{"formula": "ordered Mg0.5Hg0.5O", "sg": "No. 166", "xc": "r²SCAN+rVV10", "average volume per atom [Å3/atom]": 13.1}
{"formula": "PtPb3", "sg": "No. 193", "xc": "DFT (r2SCAN)", "average volume per atom [Å3/atom]": 27.2}
{"formula": "ThCoSn", "sg": "No. 62", "xc": "DFT (r2SCAN)", "average volume per atom [Å3/atom]": 22.2}
{"formula": "MgCu2-type ZrFe2", "xc": "DFT (r2SCAN)", "average volume per atom [Å3/atom]": 14.9, "observed": "volume 14.83 Å³/atom (diffraction)"}
{"formula": "hexagonal GaP", "xc": "r²SCAN+rVV10", "average volume per atom [Å3/atom]": 20.1, "observed": "GaP (F-43m): volume 20.24 Å³/atom (diffraction)"}
{"formula": "UAl3Si", "sg": "Cmmm", "xc": "DFT (r2SCAN)", "average volume per atom [Å3/atom]": 18.0}
{"formula": "LuBi(PO4)2", "sg": "I-4m2", "xc": "DFT (r2SCAN)", "average volume per atom [Å3/atom]": 12.3}
{"formula": "Ba3IrC", "sg": "No. 63", "xc": "r²SCAN+rVV10", "average volume per atom [Å3/atom]": 39.3}
{"formula": "CaLaAgSi2", "sg": "No. 63", "xc": "DFT (r2SCAN)", "average volume per atom [Å3/atom]": 23.6}
{"formula": "InAsO4", "sg": "No. 141", "xc": "r²SCAN+rVV10", "average volume per atom [Å3/atom]": 12.0}
{"formula": "CaCoSi", "sg": "No. 129", "xc": "DFT (PBE)", "average volume per atom [Å3/atom]": 18.9}
{"formula": "hcp Ru", "xc": "DFT (PBE)", "average volume per atom [Å3/atom]": 13.8, "observed": "volume 13.57 Å³/atom (diffraction)"}
{"formula": "Tb2Ni2Cd", "sg": "No. 65", "xc": "DFT (r2SCAN)", "average volume per atom [Å3/atom]": 20.2}
{"formula": "ThGeTe", "sg": "No. 129", "xc": "DFT (r2SCAN)", "average volume per atom [Å3/atom]": 27.6}
{"formula": "NaBi2Te4", "sg": "R-3m", "xc": "DFT (r2SCAN)", "average volume per atom [Å3/atom]": 33.9}
{"formula": "TlOBr", "sg": "No. 59", "xc": "r²SCAN+rVV10", "average volume per atom [Å3/atom]": 22.9}